DFT results

Crystal  Symmetry  System  Theory  Bulk modulus [GPa]  experiment
ZrTiMo2Si2  Pmn21  -  PET-MAD-S 1.6 (machine-learned potential)  159  -
Y2CF2  P-3m1  -  SevenNet-0 (machine-learned potential)  123  -
WCo6  I4/mmm  -  PET-OMat-S (machine-learned potential)  208  -
Lu2GeO2  I4/mmm  -  MACE-MPA-0 (machine-learned potential)  69  -
Ga6AsSb5  R3  -  PET-OMAD-S (machine-learned potential)  50  -
InTe  Fm-3m  at 1.5 GPa  PET-MAD-S 1.6 (machine-learned potential)  44  InTe (6-coordinate, Fm-3m) at ambient pressure: bulk modulus = 69.7 GPa
Ca2HfSc3Ir4  C222  -  MACE-MPA-0 (machine-learned potential)  87  -
RbTmSe2  R-3m  -  SevenNet-l3i5 (machine-learned potential)  35  -
omega-phase Ti  -  -  DFT (LDA)  127  bulk modulus = 107 GPa (equation of state from high pressure-temperature diffraction)
Al7AsSb6  I-4m2  -  PET-OMAD-S (machine-learned potential)  53  -
Au3Bi  Pmmn  -  DFT-PBEsol  112  -
Zr2FeSi3  P63/mmc  -  DFT-PBEsol  178  -